Simulation summary

HSE06 hybrid DFT run on orthorhombic hafnium zirconium oxide (HfZrO4) [Pmma] finished: calculated smallest direct gap = 5.66 eV
HSE06 hybrid DFT run on cubic cesium platinum iodide (Cs2PtI6) [Fm-3m] finished: calculated smallest direct gap = 1.18 eV; vs measured: optical gap 1.3 eV (powder, UV-vis-NIR with integrating sphere)
HSE06 hybrid DFT run on orthorhombic RuSiSe [Pmn2_1] finished: calculated smallest direct gap = 1.54 eV
HSE06 hybrid DFT run on rhombohedral B18O21N4 [R32] finished: calculated smallest direct gap = 7.08 eV, calculated density = 0.53 g cm⁻³, energy relative to the most stable decomposition products = 13 meV atom⁻¹
HSE06 hybrid DFT run on Ho2HfO2N2 [Pbam] (remark: 4f levels left out) finished: calculated smallest direct gap = 2.22 eV
HSE06 hybrid DFT run on tetragonal lanthanum molybdenum oxide (La2MoO6) [I4_1/acd] finished: calculated smallest direct gap = 4.14 eV; vs measured: optical gap 3.65 eV (at an unstated temperature, by reflection spectroscopy, on a powder)
HSE06 hybrid DFT run on trigonal Sc2PdB3C3Bi [P3] finished: calculated smallest direct gap = 0.21 eV
r2SCAN meta-GGA run on cubic iron platinum antimonide (FePtSb6) [Pn-3] finished: calculated smallest direct gap = 0.29 eV